formula & symmetry & system & method & remark & result & lab value \\
\hline
TaNbCN & R3m & -1% equibiaxial strain in (0001) & PBEsol & - & relative change in the (0001) interplanar spacing 0.808 % & - \\
InGaAlN$_3$ & Cm & - & WC & doubtful: it includes the strain energy of another functional's geometry & ΔE$_f$ -0.78 eV per atom & - \\
Hf$_2$Pt$_2$Se$_3$S$_5$ & - & 2D form, +3% in-plane biaxial strain & HSE06@PBE & - & EA 4.48 eV & - \\
Ti$_2$ZrMoSi$_4$ & Pm & uniaxial [100] strain of +3.6%, laterally clamped & PBE & - & mean NN distance 2.534 Å; smallest first-neighbour distance of silicon 2.428 Å; longest center-to-vertex distance in the Si coordination polyhedron 2.885 Å & - \\
TiCoAl2 & P3m1 & - & SevenNet-l3i5 (machine-learned potential) & doubtful: it relaxed to a cell whose proportions differ from the given one's by over 8% & C$_{44}$ 48.49 GPa; Poisson's ratio (Hill) 0.376; longitudinal wave velocity of the polycrystalline aggregate 6.118 km/s; isotropic aggregate V$_S$ 2.728 km/s; θ$_D$^el 372.2 K & - \\
CaMnO3 & Pm-3m & at 2.5 GPa & WC & - & largest on-site spin moment 2.300 μB & CaMnO3 (perovskite, Pnma) at ambient pressure: ordered moment 2.7 μB (for Mn, 97% of Mn as Mn4+) \\
Cd$_2$Mg$_2$ZnTe$_5$ & R3m & - & PBEsol & - & ΔE$_f$ -0.55 eV per atom & - \\
NaLiTa$_2$O$_6$ & R32 & - & HSE06@PBE & - & calculated VBM–CBM gap 4.88 eV & - \\
rock-salt CsH & Fm-3m & - & PBEsol & - & volume per atom 30.5 A^3/atom & volume 32.40 Å³/atom (diffraction) \\
NiS$_3$ & Pmmm & - & r2SCAN & doubtful & Fermi velocity averaged over the Fermi surface 6.547 10⁵ m/s & - \\
Fe$_7$Pt$_8$Mn & Cmmm & - & PBEsol & - & ΔE$_f$ -0.21 eV per atom & - \\
Al$_3$GaSb$_2$As$_2$ & Cmm2 & +3.6% biaxial strain parallel to (001), zero out-of-plane strain & HSE06@PBE & - & calculated direct band gap 0.870 eV & - \\
YScSi$_2$O$_7$ & C2 & - & WC & doubtful & m$_h$* (harmonic average over directions) 2.287 m0 & - \\
InAlPBi & R3m & - & PBEsol & - & volume per atom 28.4 A^3/atom & - \\
WSSe & - & 2D form & WC & doubtful: it includes the strain energy of another functional's geometry & ΔE$_f$ -0.57 eV per atom & - \\
ZrSiC2 & P3m1 & P3m1 order with 25% unlike pairs & PET-OMAD-S (machine-learned potential) & - & volume per atom 13.2 A^3/atom & - \\
InOF & Fddd & +0.75% equibiaxial strain in (010) & HSE06@PBE & - & calculated VBM–CBM gap 2.77 eV & - \\
ferroelectric LiTaO3 & R3c & +1% uniaxial strain along [11-20], other dimensions held & PBE0@PBE & - & calculated direct band gap 6.296 eV & unstrained LiTaO3 (R3c): smallest direct gap 4.9 eV (298 K) \\
TeI & - & 2D form & PBEsol & - & conduction-band effective mass 0.20 m0 & - \\
Cd$_2$Zn$_3$S$_4$Se & R3m & - & revPBE+D3(BJ) & doubtful: it includes the strain energy of another functional's geometry & ΔE$_f$ -0.74 eV per atom & - \\
YAl$_3$N$_4$ & Cmmm & +1.5% equibiaxial strain in (001) & PBE & - & static dielectric constant ε$_0$ 79.5 & - \\
CaGeCO & R3m & - & PBEsol & - & D$_{calc}$ 3.519 g/cm^3; mean NN distance 2.037 Å; lattice parameter along the a axis 3.555 Å; cell parameter along the c axis 18.20 Å; average Ca-site bond length (4 nearest neighbors) 2.355 Å & - \\
AlGaP2 & P-4m2 & - & GFN1-xTB (tight binding) & - & volume per atom 21.9 A^3/atom & - \\
WC-type ZrS & P-6m2 & - & PBEsol & - & C$_{44}$ 145.2 GPa; Poisson's ratio (Hill) 0.245; longitudinal wave velocity of the polycrystalline aggregate 6.879 km/s; isotropic aggregate V$_S$ 3.997 km/s; θ$_D$^el 510.6 K & - \\
CrFeCoCd & F-43m & - & LDA & - & net magnetization 1.71 μB/atom & - \\
MnRh$_2$O$_4$ & Fd-3m & -2.4% equibiaxial strain in (001) & PBEsol & - & volume per atom 10.9 A^3/atom & - \\
SiGe7 & Pmm2 & - & PBEsol & - & ΔE$_f$ 0.01 eV per atom & - \\
In$_2$Al$_2$AsSb$_3$ & Imm2 & at a pressure of 2 GPa & r2SCAN & - & volume per atom 24.1 A^3/atom & - \\
ordered Sn$_{0.25}$Si$_{0.25}$Ge$_{0.5}$ & P-4m2 & +2.4% axial strain in the [001] direction & r2SCAN & without LO-TO splitting & highest Γ-point phonon frequency 381 1/cm & - \\
ordered Sn$_{1.5}$Ge$_{1.5}$N$_4$ & Imm2 & - & PBEsol & - & m$_h$* (harmonic average over directions) 0.749 m0; isotropic shear modulus μ (Hill approximation) 116.0 GPa; E$_{Hill}$ 290.6 GPa; Poisson's ratio (Hill) 0.252; empirically predicted hardness H$_V$ 17.52 GPa & - \\
cadmoselite (CdSe) & - & - & PBE+SOC & - & isotropic shear modulus μ (Hill approximation) 14.67 GPa; E$_{Hill}$ 39.66 GPa; C$_{11}$ 65.39 GPa; C$_{12}$ 37.24 GPa; C$_{13}$ 30.69 GPa; C$_{33}$ 73.59 GPa & shear modulus 15 GPa (polycrystal, 298 K), Young's modulus 50 GPa, C11 74 GPa (single crystal, 298 K), C12 45.2 GPa, C13 38.9 GPa, C33 84.3 GPa (hexagonal, single crystal, 298 K) \\
TaNb$_7$C$_4$N$_4$ & C2 & +2.4% equibiaxial strain in (001) & MACE-MPA-0 (machine-learned potential) & - & volume per atom 11.5 A^3/atom & - \\